DFT results

Crystal, Space group, Case, Functional, Remark, Result, observed
MnCo, No. 221, -, GGA-PBEsol, -, V/N 11 Å^3/atom, -
FeS, No. 194, -, GGA-PBEsol, -, V/N 12 Å^3/atom, "FeS (P-62c): volume = 15.08 Å³/atom (294 K, diffraction)"
NiFe, No. 25, -, GGA-PBE, doubtful: it includes the strain energy of another functional's geometry, formation energy from the elements 0.0 eV per atom, -
MnCu4Zn, No. 186, -, GGA-PBE, -, highest spin moment of any atom 3.810 μ_B, -
RhCu2, No. 139, -, rSCAN, doubtful, highest spin moment of any atom 0.627 μ_B, -
La2FeAlO6, P4/mmm, at 20 GPa, GGA-PBEsol, doubtful, net spin moment 0.2 μB per atom, -
S, No. 154, -1.5% axial strain in the [1-100] direction, PBE+D3(BJ), doubtful, theoretical band gap 1.7 eV, "unstrained S (orthorhombic, Fddd): band gap = 2.6 eV"
Cd4ZnSe5, I-4m2, -0.8% uniaxial strain along [001], GGA-PBEsol, -, theoretical smallest direct gap 0.566 eV, -
ordered Ta0.5Nb0.5S2, No. 187, -, PBE+D3(BJ), -, density ρ 5.907 g cm⁻³; mean nearest-neighbor separation 2.466 Å; lattice parameter a 3.302 Å; unit cell dimension c 11.97 Å; average distance from the Nb site to its 6 nearest neighbors 2.465 Å, -
SnCdTe2, No. 166, -, GGA-PBEsol, -, density ρ 6.976 g cm⁻³; mean nearest-neighbor separation 3.046 Å; lattice parameter a 4.365 Å; unit cell dimension c 21.05 Å; average distance from the Cd site to its 6 nearest neighbors 3.022 Å, -
D022 NbAl3, -, -, MACE-MPA-0 (machine-learned potential), -, V/N 15 Å^3/atom, -
Hg3B2Ge3C2, No. 187, -, r2SCAN+rVV10, doubtful, D(E) averaged from about 0.2 eV below to about 0.2 eV above EF 0.293 states/eV per atom, -
CuAlSiO4, No. 24, under 3 GPa, GGA-PBEsol, doubtful, directional harmonic mean hole mass ⟨1/mh*⟩⁻¹ 5.419 m_0, -
ordered Hf0.5Ti0.5O2, No. 4, -0.5% axial strain in the [100] direction, PET-MAD-S 1.6+D3(BJ) (machine-learned potential), -, V/N 11 Å^3/atom, -
CrFeAlSb, No. 4, "+2% strain along [001], no Poisson relaxation", GGA-PBE, -, net spin moment 1.0 μB per atom, -
ordered W0.5Mo0.5N, No. 8, -, PET-MAD-S 1.6 (machine-learned potential), -, V/N 10 Å^3/atom, -
Y2CdSe4, P3m1, P3m1 order with 75% unlike pairs, GGA-PBEsol, -, V/N 32 Å^3/atom, -
Cu2GeSe3, Cc, -, GGA-PBEsol, -, formation energy from the elements -0.2 eV per atom, "formation enthalpy = -173.9 kJ/mol (powder, 298 K, EMF with a solid Cu+ electrolyte)"
ReC2, No. 194, -, PW91, -, D(E) averaged from about 0.2 eV below to about 0.2 eV above EF 0.397 states/eV per atom, -
AgCu2Sn, No. 31, -0.5% (001) biaxial strain, LDA, -, D(E) averaged from about 0.2 eV below to about 0.2 eV above EF 0.287 states/eV per atom, -
In8P6AsSb, Cm, -, PET-MAD-S 1.6 (machine-learned potential), -, lowest q = 0 optical phonon frequency ν_opt (minus sign if imaginary) 36.20 cm-1, -
InGa3As4, P-4m2, -, PET-MAD-S 1.6 (machine-learned potential), -, formation energy from the elements -0.4 eV per atom, -
ordered In0.5Ga0.5Se, -, 2D sheet, r²SCAN, doubtful, directional harmonic mean hole mass ⟨1/mh*⟩⁻¹ 3.041 m_0, -
Bi2FeAlO6, C2/m, -, r²SCAN, -, theoretical band gap 0.0 eV, -